Computed values

According to DFT-r2SCAN, AgIn (No. 187) has an ε$_2$^inter(0.5 eV) of 15, an ε$_2$^inter(0.75 eV) of 76, an ε$_2$^inter(1 eV) of 87, an ε$_2$^inter(1.25 eV) of 54, an ε$_2$^inter(1.5 eV) of 27 and an ε$_2$^inter(2 eV) of 18.

At the r2SCAN+rVV10 level, K2PaCl4F2 (C2/m) shows a magnitude of the spin contribution to the protactinium magnetic moment in the presence of SOC of 0.71 Bohr magnetons and a total spin moment M$_{spin}$ with spin–orbit coupling (SOC) of 0.94 μB per formula unit.

According to DFT-HSE06, Ca$_2$SiO$_4$ (No. 11) has a calculated smallest direct gap of 6.45 eV and a calculated band-gap energy (incl. SOC) of 6.45 eV.

According to DFT-r2SCAN, B (Pnnm) has a bulk modulus of 227 GPa. As measured, it has a bulk modulus of 237 GPa (gamma-orthorhombic (B28), powder, in situ X-ray diffraction in diamond anvil cell).